DFT results

* manganese distannide (I4/mmm): DFT (PBEsol) (remark: not the ground state) mean atomic volume 20.8 Å^3/atom; vs observed: MnSn2 (I4/mcm): volume 20.13 Å³/atom (diffraction)
* Ta3Cr4 (I4/mmm), on the lattice of Ta3Nb4: MACE-MPA-0 (machine-learned potential) bulk elastic modulus 17 GPa
* intermetallic YGaSn (P6/mmm): SevenNet-0 (machine-learned potential) (remark: doubtful: it relaxed to a cell whose proportions differ from the given one's by over 8%) C11 81.36 GPa, C12 81.28 GPa, C13 31.42 GPa, C33 52.66 GPa, C44 15.12 GPa
* tetragonal zircon bismuth vanadium tetraoxide (I4₁/amd): HSE06 hybrid DFT me* 1.27 mₑ
* Ba2Pd4AuSb3 (P-4m2): AM05 mean atomic volume 23.1 Å^3/atom
* Zn4AlGaO7 (P63/mmc), -3% biaxial strain in the (0001) plane: TASK calculated band gap 2.51 eV
* intermetallic Y₂Ni₆AlTl₃ (C2/m), +3% (100) biaxial strain: r2SCAN meta-GGA electronic DOS in a window of about ±0.4 eV centered on the Fermi energy 0.817 states/eV per atom, strain energy Es 9.482 meV atom⁻¹, direction-averaged in-plane stress σip (positive for tension) 2.784 GPa
* Pb2MnO3 (P-3m1), on the lattice of Ba2MnO3: HSE06 hybrid DFT magnetic moment per atom 0.83 μ_B/atom